Calculations on Cd2SeTe (P3m1) with r2SCAN yield a length of lattice vector a of 4.489 angstrom and a c of 7.342 angstrom.

With EAM (force field), we obtain for AgPb (Pm-3m) (remark: without LO-TO splitting) an ω$_{max}$(Γ) of 105 cm^-1.

With PBEsol, we obtain for HfZr$_2$Nb$_3$N$_6$ (Pm) a length of lattice vector a of 3.054 angstrom, a b-axis lattice constant of 5.461 angstrom and a c of 8.067 angstrom.

With WC, we obtain for a (0001) thin film of Al (about 12 Å thick) a computed VBM–CBM gap of 0.00 eV.

With LDA, we obtain for the (001) surface of MnGe (P213) (4.6 Å film) a computed VBM–CBM gap of 0.00 eV. Experimentally, bulk MnGe (P213) has a band gap of 0 eV (a metal, no gap).

With mBJ, we obtain for the neutral point defect Va$_{C}$ in zincblende GeC (F-43m) (32-atom cell) (remark: doubtful) a total magnetic moment per cell of 2 μB.

With r2SCAN, we obtain for ordered Hg$_{0.4}$Zn$_{0.6}$S(11-20) (R3m) (7.8 Å film) an ionization potential (IP) of 6.11 eV.

With PBE, we obtain for the neutral point defect Va$_{N}$ (site 1 of 4) in Ga$_3$N$_2$P (P3m1) (36-atom cell) an average DOS within approximately ±0.4 eV of the Fermi level of 0.140 states/eV per atom.

Calculations on the (001) surface of HfNbN2 (Pmmn) (10.5 Å film) with optB88-vdW yield a workfunction of 3.18 eV.

Calculations on B6PN5 (P31m) with LDA yield a m$_e$* of 0.39 m_0.

Calculations on a 2D sheet of SnGeBiSb$_3$Se$_8$ with PBEsol yield a mixing enthalpy ΔH$_{mix}$ with respect to SnGeBi$_4$Se$_8$ and SnGeSb$_4$Se$_8$ in the same 2D structure of 2.347 meV per atom.

With r2SCAN, we obtain for In4GaSb5 (Cm) a volume of 33.9 Å³/atom.

Calculations on Fe$_2$GaAs(1 0 0) (P2$_1$) (13.6 Å film) with LDA (remark: doubtful) yield a surface energy per unit area of 2.38 J/m².

Calculations on the point defect B$_{C}$ (site 3 of 5) in ordered Sn$_{0.2}$Si$_{0.8}$C (P3m1) (1 in 20) with PBEsol yield a length of lattice vector a of 3.180 angstrom, a c of 13.14 angstrom, an average bond length at the dopant site (4 nearest neighbors) of 1.959 angstrom and a relative change in volume per atom of 1.029 %.

With RPBE+D3, we obtain for the point defect C$_{N}$ (next to 1 Ge and 2 Si) in ordered Ge$_{1.5}$Si$_{1.5}$N$_4$ (P-6) (6.25% C) a total magnetic moment per cell of 1 μB and a maximum atom-resolved spin moment of 0.237 μB.

With HSE06, we obtain for ordered Mg$_{0.5}$Zn$_{0.5}$SiN$_2$ (P2$_1$) a computed widest band gap in the vicinity of the Fermi level of 4.912 eV and a computed HOMO-LUMO gap of 4.912 eV.

Calculations on GeSiN$_2$O(1 0 0) (P2$_1$) (19.2 Å film) with PBE (remark: doubtful: it includes the strain energy of another functional's geometry) yield a surface energy per unit area of 1.62 J/m².

Calculations on ordered Hf$_{0.5}$Zr$_{0.5}$S$_{0.75}$Se$_{1.25}$ (P3m1) with MACE-MPA-0+D3(BJ) (machine-learned potential) yield a Hill-averaged shear modulus G$_H$ of 23.88 GPa, a Young's modulus (Voigt–Reuss–Hill average) of 58.76 GPa, an elastic stiffness coefficient c$_{11}$ of 124.9 GPa, an elastic stiffness coefficient c$_{12}$ of 20.56 GPa, an elastic stiffness coefficient c$_{13}$ of 8.53 GPa and an elastic stiffness coefficient c$_{33}$ of 44.41 GPa.

Calculations on PtSeTe (P3m1) with MACE-MPA-0 (machine-learned potential) yield a volume of 23.9 Å³/atom.

With PBE, we obtain for Al$_2$GaNP$_2$ (P3m1) a computed HOMO-LUMO gap of 0.000 eV.

Calculations on the (0001) surface of D019 MgCd3 (P63/mmc) (5.0 Å film) with PET-OMat-S (machine-learned potential) yield a surface energy per unit area of 0.38 J/m².

Calculations on ordered Cd$_{0.5}$Zn$_{0.5}$S(11-20) (P3m1) (4.0 Å film) with PBE yield an electron affinity (EA) of 3.62 eV.

Calculations on In substituting for Ca in CaF2 (Fm-3m) (1 in 8) with r2SCAN (remark: doubtful) yield a total magnetic moment per cell of 1 μB and a maximum atom-resolved spin moment of 0.286 μB.

With HSE06@PBE, we obtain for the point defect Se$_{S}$ (site 2 of 4) in 8H-ZnS (1 in 24) a computed widest band gap in the vicinity of the Fermi level of 3.085 eV and a computed HOMO-LUMO gap of 3.085 eV. When undoped ZnS (8H, P63mc) is measured, the band gap is 3.83 eV.